Benchmark for Tb4PtGa12 (Im-3m)

Lattice constant a: calculated: DFT (PBEsol) 8.485 Å | expt.: 8.585 Å